Calculated properties

r2SCAN meta-GGA run on Sn₄InAu₂ [R-3m] finished: mean atomic volume = 25.7 Å³ per atom
AM05 run on ZrW2C2 [Immm] finished: mean atomic volume = 13.1 Å³ per atom
DFT (PBEsol) run on Ti4Nb4Mo4CoCu3 [P-43m] finished: mean atomic volume = 15.0 Å³ per atom
DFT (PBEsol) run on Cu2AsCl [P3m1] finished: mean atomic volume = 16.6 Å³ per atom
r2SCAN meta-GGA run on NbTi₃C₂N₂ [R3m], [11-20] axis strained uniaxially by -1.5% finished: mean atomic volume = 10.0 Å³ per atom
DFT (PBEsol) run on Zr2AgAuHg4 [Amm2] finished: mean atomic volume = 19.7 Å³ per atom
Stillinger-Weber (force field) run on ordered Cd₀.₂₅Zn₀.₇₅S₀.₇₅Se₀.₂₅ [P3m1] finished: mean atomic volume = 21.6 Å³ per atom
rVV10 run on C₃₂H₃₄N₂O₂Te₂ [P-1] finished: mean atomic volume = 9.2 Å³ per atom
r2SCAN meta-GGA run on Sn3Ge2Si7 [P3m1] finished: mean atomic volume = 24.0 Å³ per atom
HSE06 hybrid DFT run on BeP2 [P21/c], at 2.5 GPa finished: mean atomic volume = 15.6 Å³ per atom
rev-vdW-DF2 run on CO2-III [Cmce] finished: mean atomic volume = 14.3 Å³ per atom; vs expt.: CO2 (Pa-3): volume 14.82 Å³/atom (150 K, diffraction)
DFT (PBEsol) run on NbMg₃O₄ [Cmmm] finished: mean atomic volume = 9.8 Å³ per atom
r2SCAN meta-GGA run on BiLa₃Se₂ [P-3m1], biaxially strained by +0.5% in the (0001) plane finished: mean atomic volume = 31.2 Å³ per atom
DFT-LDA run on powellite (MoCaO₄) finished: mean atomic volume = 12.2 Å³ per atom; vs expt.: volume 12.99 Å³/atom (298 K, diffraction)
PET-OMat-S (machine-learned potential) run on W2Pt4Ni3 [C2/m] finished: mean atomic volume = 14.0 Å³ per atom
SevenNet-l3i5 (machine-learned potential) run on HgAgKS₂ [C2/m], biaxially strained by +1.5% in the (010) plane finished: mean atomic volume = 29.1 Å³ per atom